Crystal & Space group & Case & Theory & Remark & Result & experiment \\
\hline
CaMn2F8 & I422 & - & r²SCAN & - & largest on-site spin moment 3.750 μ_B & - \\
Sb2FeGaO6 & R3, No. 146 & - & PBE+U & - & largest on-site spin moment 4.140 μ_B & - \\
NaFeCrF6 & P1, No. 1 & - & PBE+U & - & largest on-site spin moment 3.790 μ_B & - \\
Gd3FeTl10 & Pmmm & - & PBE+U & - & largest on-site spin moment 7.090 μ_B & - \\
ZnFeC2O6 & R-3, No. 148 & - & r2SCAN+rVV10 & - & largest on-site spin moment 3.471 μ_B & - \\
MgNiSc4O8 & F-43m, No. 216 & - & PBEsol & - & largest on-site spin moment 1.550 μ_B & - \\
CsLiCoF4 & P4/mmm, No. 123 & - & PBE & - & largest on-site spin moment 2.434 μ_B & - \\
VF2 & P42/mnm & +1% biaxial strain in the (001) plane, other dimensions held & PBEsol & - & largest on-site spin moment 2.690 μ_B; E_strained − E_unstrained 1.018 meV atom⁻¹; ⟨σ_∥⟩ (tension positive) 2.164 GPa & - \\
BaMnSb2 & I4/mmm, No. 139 & - & PBE+U & - & largest on-site spin moment 4.366 μ_B & ordered moment 3.95 μB (for Mn, at 4 K, by neutron diffraction, on a single crystal) \\
MnSbSe2I & C2/m, No. 12 & ferromagnetic configuration & PBEsol & - & largest on-site spin moment 4.248 μ_B & - \\
Cs3CoBr5 & I4/mcm, No. 140 & (001) biaxial strain, ε = -2% & LDA & - & largest on-site spin moment 2.395 μ_B; E_strained − E_unstrained 1.919 meV atom⁻¹; ⟨σ_∥⟩ (tension positive) -0.459 GPa & - \\
Bi2RuFeO6 & R3, No. 146 & +1.6% strain along [0001], no Poisson relaxation & PBE & - & largest on-site spin moment 3.685 μ_B; uniaxial stress (+ tensile, − compressive) 1.552 GPa & - \\
La3MnBr3 & Pm-3m, No. 221 & ferromagnetic configuration & HSE06 & - & largest on-site spin moment 4.440 μ_B & - \\
CdMnSSe & R3m, No. 160 & - & r²SCAN & - & largest on-site spin moment 4.323 μ_B & - \\
OsNi2GaO6 & P21/c, No. 14 & - & PBE+U & - & largest on-site spin moment 1.950 μ_B & - \\
Sr2RuBiO6 & Fm-3m & - & AM05 & not the ground state & largest on-site spin moment 1.896 μ_B & - \\
HgCoAs2O7 & C2/c & - & r²SCAN & - & largest on-site spin moment 2.690 μ_B & - \\
NaCr7O12 & Im-3 & - & PBE+U & - & largest on-site spin moment 3.030 μ_B & - \\
AgNdO2 & I41/amd, No. 141 & - & PBEsol+U & - & largest on-site spin moment 2.844 μ_B & - \\
rutile CoF2 & - & - & PBE & not the ground state & largest on-site spin moment 2.746 μ_B & ordered moment 2.57 μB (for Co, at a low temperature) \\
SrNiMn2O6 & C2/m, No. 12 & - & r²SCAN & - & largest on-site spin moment 3.280 μ_B & - \\
Sr3PbV2O9 & P-62c & - & PBE+U & - & largest on-site spin moment 0.000 μ_B & - \\
RbCaMn4Sb4 & P4/mmm & - & PBE & - & largest on-site spin moment 3.530 μ_B & - \\
AgCuCr2Se4 & Cm, No. 8 & (001) biaxial strain, ε = +1% & LDA & - & largest on-site spin moment 2.843 μ_B; E_strained − E_unstrained 1.521 meV atom⁻¹; ⟨σ_∥⟩ (tension positive) 1.341 GPa & - \\
GdAlO3 & P3m1, No. 156 & - & PBE+D3(BJ) & - & largest on-site spin moment 6.760 μ_B & GdAlO3 (Pnma): ordered moment 6.1 μB (for Gd, below 0.83 of the Néel temperature, neutron diffraction) \\
CaMgMnO4 & Fmm2, No. 42 & - & PBE0 & - & largest on-site spin moment 2.805 μ_B & - \\
LiTi2Fe6O13 & P1, No. 1 & - & r²SCAN & - & largest on-site spin moment 4.110 μ_B & - \\
Ni2Ga6B4O17 & Cm & - & PBE+U & - & largest on-site spin moment 1.800 μ_B & - \\
Li2MnCd2Si3 & Pn-3m, No. 224 & - & PBE & - & largest on-site spin moment 3.830 μ_B & - \\
BaNi2Al2O7 & P-1, No. 2 & - & r²SCAN & - & largest on-site spin moment 1.870 μ_B & - \\
La2NiSnO6 & P21/c, No. 14 & AFM, alternating (001) planes & PBEsol+U & - & largest on-site spin moment 1.790 μ_B & - \\
MnCoAs & P4/nmm, No. 129 & (001) biaxial strain, ε = +2% & PBE & - & largest on-site spin moment 3.284 μ_B & - \\